We ran DFT-r2SCAN on gallium(III) arsenide (+3% biaxial strain in the (001) plane) and found that its ρ is 5.110 g/cc, its average nearest-neighbor distance is 2.482 Å, its minimum first-shell distance around Ga is 2.482 Å, its maximum first-shell bond length around gallium is 2.482 Å and its lattice strain perpendicular to the (001) planes is -2.606 %. Measurements on unstrained GaAs (cubic, F-43m) find a density of 5.3 g/cm³ (single crystal). We ran PET-OMAD-S (machine-learned potential) on Si4 Ta2 Ti1 Zr1 [#25] (remark: doubtful: it relaxed to a cell whose proportions differ from the given one's by over 8%; without LO-TO splitting) and found that its highest-frequency Γ mode without LO–TO splitting is 451 cm-1. When RuAl5Cu [P-6m2] is calculated with SevenNet-l3i5 (machine-learned potential) (remark: without LO-TO splitting), the highest-frequency Γ mode without LO–TO splitting is 435 cm-1. We ran PET-OMat-S+D3(BJ) (machine-learned potential) on Bi1 Sb3 Se6 [#160] and found that its volume is 26.9 A^3/atom. We ran DFT-PBE on cadmium(II) telluride (-1% biaxial strain in the (111) plane) and found that its volume is 35.8 A^3/atom. In experiments on unstrained CdTe (F-43m), the volume is 34.01 Å³/atom (diffraction). When cobalt sulfoantimonide [#198] (-1.5% uniaxial strain along [001]) is calculated with PET-OMAD-S (machine-learned potential), the volume is 15.8 A^3/atom. Measurements on unstrained CoSbS (Pmn21) find a volume of 17.15 Å³/atom (diffraction). We ran DFT-PBE on emplectite CuBiS2 (+3% uniaxial strain along [100]) and found that its maximum first-shell bond length around bismuth is 2.715 Å and its avg. transverse strain ε_T is -0.752 %. When As2 Ni1 O6 [#162] (+2% biaxial strain in the (0001) plane, other dimensions held) is calculated with LDA+U, the largest atomic spin magnetic moment is 1.816 Bohr magnetons. When unstrained As2 Ni1 O6 (P-31m) is measured, the ordered moment is 2.11 μB (for Ni). We ran DFT-PBE on B1 Ga1 P2 [#115] and found that its ρ is 3.719 g/cc, its average nearest-neighbor distance is 2.122 Å, its cell parameter a is 3.504 Å, its unit-cell edge length c is 5.182 Å and its average nearest-neighbor distance at the 4-coordinate Ga site is 2.312 Å. We ran DFT-PBEsol on Ge1 Si3 [#156] (+2% biaxial strain in the (10-10) plane) and found that its lowest zone-centre optic mode frequency (negative when imaginary) is 86.98 cm-1. We ran WC on half-Heusler NiMnSb [#216] and found that its density of states within about 0.2 eV of the Fermi energy is 0.243 states/eV per atom, its mean magnitude of the group velocity on the Fermi surface is 8.106 10⁵ m/s, its DOS spin polarization near E_F is 96.52 % and its largest atomic spin magnetic moment is 3.557 Bohr magnetons. In experiments on it, the ordered moment is 3.85 μB (half-Heusler, for Mn, spin moment only, XMCD sum rules). When B6 N5 P1 [#8] (+2.4% biaxial strain in the (001) plane) is calculated with DFT-PBE, the volume is 7.2 A^3/atom. We ran revPBE on Ge2 Si2 Ti3 Zr1 [#6] and found that its density of states within about 0.2 eV of the Fermi energy is 0.386 states/eV per atom. When Pd1 Si2 Ti1 [#11] (+1.2% shear strain between [001] and [010]) is calculated with DFT-PBEsol, the density of states within about 0.2 eV of the Fermi energy is 0.333 states/eV per atom, the strain energy E_s is 0.545 meV per atom and the stress in shear is 0.992 GPa. We ran DFT-PBE on indium(III) phosphide (remark: without LO-TO splitting) and found that its highest-frequency Γ mode without LO–TO splitting is 283 cm-1. Experimentally, InP (F-43m) has a highest zone-centre phonon of 306.9 cm⁻¹ (zinc blende (B3), confocal micro-Raman). We ran PET-OMat-S (machine-learned potential) on defect chalcopyrite zinc aluminum selenide (-3% uniaxial strain along [001], other dimensions held) and found that its strain energy E_s is 4.412 meV per atom and its applied uniaxial stress (σ > 0 for tension) is -1.913 GPa. We ran DFT (LDA) on TiMo4Cr3N8 [P3m1] and found that its calculated energy band gap is 0.00 eV. We ran DFT-PBEsol on rock-salt zinc telluride [#225] and found that its volume is 22.7 A^3/atom. Measurements on ZnTe (F-43m) find a volume of 28.22 Å³/atom (diffraction). We ran SCAN on Al3GaO6 [R3] (at 8 GPa) and found that its volume is 8.5 A^3/atom. When Mn2 Pd1 Pt1 [#47] is calculated with DFT (LDA), the largest atomic spin magnetic moment is 3.343 Bohr magnetons. Experimentally, Mn2 Pd1 Pt1 (L1_0 (CuAu-I type), Pt/Pd disordered, P4/mmm) has an ordered moment of 4.093 μB (for Mn, 296 K, neutron powder diffraction). When Al1 In1 P2 [#115] is calculated with RPBE, the electron effective mass m* is 0.14 mₑ. When Ba1 Hf3 O9 Sr2 [#123] is calculated with r2SCAN+rVV10, the calculated energy band gap is 4.27 eV. We ran DFT-PBE on Ge4 Ni1 Pd2 Pt1 [#6] (+0.5% biaxial strain in the (001) plane) and found that its volume is 16.0 A^3/atom. When Cd1 La1 O4 Sc1 [#107] is calculated with CHGNet 0.3.0 (machine-learned potential), the lowest zone-centre optic mode frequency (negative when imaginary) is -197.7 cm-1.